Crystal	Space group	System	Theory	Remark	Result	experiment
rutile NiF2	P42/mnm	-	hybrid DFT (HSE06)	-	formation energy -2.48 eV/atom	formation enthalpy -157.2 kcal/mol (298 K)
beryllium (Be)	P6_3/mmc	-	r²SCAN+rVV10	-	elastic constant C33 402 GPa; elastic constant C44 174 GPa; elastic constant C66 152 GPa	C33 336 GPa (hexagonal, single crystal, 298 K, adiabatic), C44 162.5 GPa (hcp, single crystal), C66 132.8 GPa
zinc-blende gallium antimonide	-	-	AM05	-	longitudinal speed of sound 4.07 km/s; transverse speed of sound 2.39 km/s; Debye temperature 256 K	longitudinal speed of sound 4.26 km/s (298 K), transverse speed of sound 2.52 km/s, Debye temperature 265 K (bulk value)
alpha-IrV	-	-	revPBE+D3	-	spin moment of V 0.00 μB	-
neodymium ditelluride (NdTe2)	P4/nmm	-	HSEsol	4f levels left out	theoretical band gap 0.00 eV	band gap 0.48 eV
BiRbGeS4	P2_1/c	-	DFT (r2SCAN)	-	cohesive energy 3.42 eV per atom	-
rock-salt LaP	Fm-3m	-	MS2	-	theoretical band gap 0.00 eV	-
wurtzite zinc oxide	P6_3mc	-	BLYP	-	bulk modulus 120 GPa	bulk modulus 144 GPa (wurtzite, Voigt average from measured single-crystal stiffnesses)
paramelaconite (Cu4O3)	-	on the r2SCAN structure	r²SCANh	-	theoretical least direct gap 1.83 eV	Cu4O3 (tetragonal paramelaconite, I41/amd): smallest direct gap 1.65 eV (film, UV-vis transmittance and reflectance)
A15 V3Ir	Pm-3n	-	AM05	-	lattice constant a 4.723 Å	a = 4.786 Å (diffraction)
filled skutterudite Os4CeP12	-	-	PBE+D3	-	net magnetic moment 0.00 μB/atom	-
matlockite-type bismuth oxychloride	-	on the r2SCAN+rVV10 structure	G₀W₀@r²SCAN	-	theoretical least direct gap 4.38 eV	smallest direct gap 3.5 eV (298 K, optical absorption)
MgCu2-type Al2Ca	-	-	revPBE	-	volume 21.9 Å³/atom	volume 21.49 Å³/atom (diffraction)
L12 LaPd3	Pm-3m	on the r2SCAN structure	RPA	-	formation energy -0.79 eV/atom	-
Heusler GaTiCo2	-	-	BLYP	-	spin moment of Co 0.63 μB	-
epsilon-tellurium tetraiodide	-	-	DFT (r2SCAN)	-	volume 45.6 Å³/atom	-